Simulation summary

HSE06 with spin-orbit coupling run on CuMg2AlTe4 (I-42m) finished: minimum direct gap minus fundamental gap from HSE06 with spin-orbit coupling = 0.00 eV, HSE06 energy gap without minus with spin-orbit interaction = 0.22 eV
fully quasi-harmonic phonons in HSE06 (with r2SCAN's k-mesh correction) run on defect chalcopyrite ZnAl₂Te₄ finished: HSE06 fully quasi-harmonic mean linear CTE at room temperature = 9.0 10⁻⁶/K
DFT-r2SCAN run on KSrBAs2O8 (Cc), (110) surface (remark: may be polar) finished: γ_surf = 0.73 J m-2
LAK run on rock-salt PbTe (Fm-3m) finished: theoretical E_gap = 1.37 eV; vs measured: band gap 0.19 eV (rock salt, 4 K, earlier experiment)
r2SCAN+rVV10 run on Mg₃Pd₄Bi (R-3m) finished: theoretical E_gap = 0.00 eV
DFT-r2SCAN run on Ir₂ZrSi (Cmcm) finished: intrinsic coherence length ξ0 from r²SCAN = 469 nm, λL (clean limit, r2SCAN) = 72 nm, λep⟨(ħω)²⟩ with the r²SCAN functional = 153 meV², Allen-Dynes logarithmic average frequency ωln calculated with the r2SCAN functional = 14.2 meV
DFT-r2SCAN run on La₂Pt₄Ga₃ (Cmce) finished: density = 12.23 g/cm³, decomposition energy ΔEd (compound minus competing phases) = 46 meV/atom, atomization energy per atom = 5.39 eV per atom, density of states at the Fermi level = 0.50 per eV per atom
Boltzmann equation in r2SCAN run on huntite-type NdGa₃(BO₃)₄ finished: off-diagonal share of the lattice thermal conductivity at room temperature from r2SCAN Boltzmann transport = 10.54 %, average phonon linewidth-to-frequency ratio at room temperature from the Boltzmann transport equation with r2SCAN = 1.74 %
DFT-r2SCAN run on Ni₂Zn₃Si (Fd-3m) finished: electron–phonon coupling constant times mean square phonon energy (r2SCAN, including any spin–orbit correction) = 154 meV², Allen–Dynes logarithmic average frequency = 18.8 meV
rev-vdW-DF2 run on beta-InSe (P63/mmc) finished: formation energy from the elements = -0.48 eV per atom; vs measured: InSe (phase not stated): formation enthalpy -118 kJ/mol (298.15 K)
AMSET (on r2SCAN's bands) run on CaBiSe₂Br (C2/m) finished: μn (photodiode) = 12.4 cm2/V·s, μp in the photodiode = 2.0 cm2/V·s
DFT-HSE06 run on scheelite-type CaMoO₄ (I4₁/a) finished: theoretical min. direct gap = 5.07 eV, density = 4.22 g/cm³, decomposition energy ΔEd (compound minus competing phases) = -148 meV/atom; vs measured: band gap 3.79 eV (tetragonal scheelite, powder, UV-vis diffuse reflectance), density 4.255 g/cm³ (single crystal, 298 K)